Computed values

Crystal & Space group & System & Functional & Remark & Result & experiment \\
\hline
RbF & P63/mmc & - & r²SCAN & - & magnetic moment 0.00 μB/atom & - \\
IrAgO2 (10-14) & #166 & - & r²SCAN & - & surface energy 0.98 J/m2 & - \\
Cr3Tl2O12 (010) & #15 & - & r2SCAN+U & - & adsorption energy of H2O on a metal or metalloid ion -1.23 eV; adsorption energy of NH3 on a metal or metalloid ion -1.72 eV; adsorption energy of H2O on a metal or metalloid ion less that of NH3 0.49 eV & - \\
ordered Ta1.5Nb0.5Ni & #227 & - & r²SCAN & - & magnetic moment 0.00 μB/atom & - \\
PtHfS4 & P-3m1 & - & r2SCAN+rVV10 & - & magnetic moment 0.00 μB/atom & - \\
ordered In0.5Ga0.5Te & #160 & - & r2SCAN+rVV10 & - & volume 33.0 Å³/atom & - \\
Rb3NaTe2O6 & #147 & - & r2SCAN+rVV10 & - & density 4.49 g/cm³; energy above competing phases 29 meV/atom; cohesive energy 3.76 eV/atom & - \\
Ti2PTe2 & #166 & - & r2SCAN+rVV10 & - & barrier to sliding 1.50 meV/Å²; barrier to sliding, at the harder gap if there are two 1.50 meV/Å² & - \\
HgOS & #4 & - & r2SCAN+rVV10 & - & volume 19.0 Å³/atom & - \\
Cu2BiSbS4 & #6 & - & r2SCAN+D4 & - & formation energy -0.29 eV/atom & - \\
Li5SbTe & #123 & neutral tellurium vacancy & r2SCAN+rVV10 with the RPA's correction & - & energy of a vacancy of Te with the RPA's correction 4.16 eV & - \\
CuPb2BS4 (110) & #82 & - & r²SCAN & perhaps lowered by a distortion & surface energy 0.16 J/m2 & - \\
SnNiZr & #189 & - & r²SCAN & - & volume 17.8 Å³/atom & SnNiZr (F-43m): volume = 18.91 Å³/atom (diffraction) \\
cubic ScN & - & neutral nitrogen vacancy & r2SCAN with the RPA's correction & - & energy of a vacancy of N with the RPA's correction 3.19 eV & - \\
Zr4NbHgCdTlB8 & P3m1 & - & r²SCAN & - & elongation of the equilibrium shape 1; flatness of the equilibrium shape 6.45; share of the equilibrium shape on its main form of face 78 %; mean surface energy of the equilibrium shape 0.71 J/m²; formation energy of a 5 nm particle -0.625 eV per atom; sphericity of the equilibrium shape 0.54 & - \\
Ni6ScGe4 & #187 & - & r²SCAN & - & volume 13.0 Å³/atom & - \\
Cs3Ir2Ge2 & I4/mmm & - & r2SCAN+rVV10 & - & density 5.22 g/cm³; cohesive energy 3.90 eV/atom; states at Fermi level 0.529 per eV per atom & - \\
Mg3Sc & #217 & hydrogen in an interstitial position & BEEF-vdW & - & change of the cell's net moment with one H atom added 0.00 μB & - \\
InAuO2 & #12 & - & HSE & - & theoretical least direct gap 0.97 eV & - \\
VO[BO2F(OH)] & P-1 & - & r2SCAN+U+rVV10 & - & bulk modulus 24 GPa & - \\
MoTi15CuY15O56 & #5 & - & r²SCAN & - & volume 11.7 Å³/atom & - \\
Ca2PdAu & P4/mmm & - & r²SCAN & - & formation energy -0.75 eV/atom & - \\
skutterudite Sn3Ir2S3 & R-3 & neutral Ir vacancy, Ir-rich & r²SCAN & - & formation energy 2.75 eV & - \\
BaNa2GeTe4 (310) & #121 & - & r2SCAN+rVV10 & - & surface energy 0.40 J/m2 & - \\
sphalerite ZnSe & - & - & DD-RSH-CAM with spin-orbit coupling & - & theoretical band gap 2.96 eV & band gap = 2.67 eV (zincblende) \\
MgBe3Se3S & Pm & - & r2SCAN+rVV10 & - & density 3.61 g/cm³; cohesive energy 4.17 eV/atom & - \\
Ir2Nb7B10 & #65 & - & r²SCAN & - & bulk modulus 291 GPa & - \\
Ir6Sr2KSi6 & #69 & - & r²SCAN & - & volume 18.0 Å³/atom & - \\
Cs2GeSb2 & Ibam & - & r²SCAN & - & theoretical band gap 0.70 eV & - \\
LiAg4F5 & I4 & no spin & r²SCAN & - & volume 12.8 Å³/atom & - \\
ordered Ga0.5Al1.5O3 & #33 & - & r²SCAN & - & shear modulus 106 GPa; Young's modulus 274 GPa & - \\
Mo8Si15Sb & #99 & - & r²SCAN & - & formation energy -0.37 eV/atom & - \\